When the (110) Ta4NbW surface (space group P4/mmm) (9.2 Å film) is calculated with HISS+SOC, the calculated energy gap is 0.00 eV. When HgAl2SnO6 (space group R-3) is calculated with hybrid DFT (HSE06), the calculated energy gap is 3.13 eV. When ordered Hg0.6Zn0.4Se0.4Te0.6 (space group Cm) is calculated with HSEsol, the calculated energy gap is 0.35 eV. When PrRuSi2 (space group P21/m) is calculated with vdW-DF2, the calculated energy gap is 0.00 eV. When the (101) surface of SrSc2In3 (space group P4/mmm) (10.4 Å film) is calculated with hybrid DFT (HSE06), the calculated energy gap is 0.00 eV. We ran r²SCAN+SOC on PbNbF6 (space group Fm-3m) (remark: doubtful: a missing or small moment may come from starting with too little spin, or none) and found that its calculated energy gap is 0.00 eV. When an isolated sheet of ordered Hf0.6Zr0.4S1.6Te0.4 (space group Cm) (2 layers) is calculated with vdW-DF-C09, the calculated energy gap is 0.00 eV. We ran hybrid DFT (HSE06) on SnSeCNF (space group Pnma) and found that its calculated energy gap is 3.30 eV. When La5SnTe4 (space group I4/m) is calculated with hybrid DFT (HSE06), the calculated energy gap is 0.00 eV. When the (10-10) surface of Y3PTe2 (space group P-3m1) (14.3 Å film) is calculated with hybrid DFT (HSE06), the calculated energy gap is 0.00 eV. We ran HSE12s on Ti4V2PdAu (space group Pm) and found that its calculated energy gap is 0.00 eV. We ran HSE03 on the (001) CoCrP2 surface (space group P21/m) (17.3 Å film) and found that its calculated energy gap is 0.00 eV. When the (10-11) surface plane of SrO (strontium oxide) (space group P63/mmc) (11.9 Å film) is calculated with N12-SX, the calculated energy gap is 3.07 eV. Experiment gives bulk SrO (Fm-3m) a band gap of 5.7 eV. When ScTeS2 (space group P21/m) is calculated with DFT-LDA, the calculated energy gap is 0.00 eV. When the (100) Ga2Al3O8 surface (space group C2/m) (9.0 Å film) is calculated with DFT-LDA, the calculated energy gap is 0.00 eV. We ran TM on In5NAsPSb2 (space group Pm) and found that its calculated energy gap is 0.00 eV. We ran HISS on TmVO4 (space group I41/amd) and found that its calculated energy gap is 5.19 eV. As measured, it has a band gap of 3.7 eV (optical measurement). When the (100) Pb7S2Se2Te3 surface (space group P-1) (8.9 Å film) is calculated with r²SCAN+rVV10, the calculated energy gap is 0.69 eV. When the (001) SrPt2Zn4 surface (space group P42/mnm) (10.3 Å film) is calculated with hybrid DFT (HSE06), the calculated energy gap is 0.00 eV. We ran hybrid DFT (HSE06) on Sr2ZnPAs (space group Cmc21) and found that its calculated energy gap is 1.32 eV. We ran HLE17 on an isolated sheet of Cu2HfSe3 (space group P21/m) (1 layer) and found that its calculated energy gap is 0.82 eV. We ran hybrid DFT (HSE06) on the (100) CoI2O6 surface (space group P21) (10.8 Å film) and found that its calculated energy gap is 3.78 eV. In the lab, bulk CoI2O6 (P21) shows a band gap of 3.7 eV (powder, optical absorption edge). When the (010) surface plane of ZnTe (zinc telluride) (space group Pmmn) (19.8 Å film) is calculated with HSEsol, the calculated energy gap is 2.16 eV. In experiments on bulk ZnTe (F-43m), the band gap is 2.26 eV (bulk). When the (0001) TaZn3 surface (space group P63/mmc) (6.7 Å film) is calculated with hybrid DFT (HSE06), the calculated energy gap is 0.00 eV.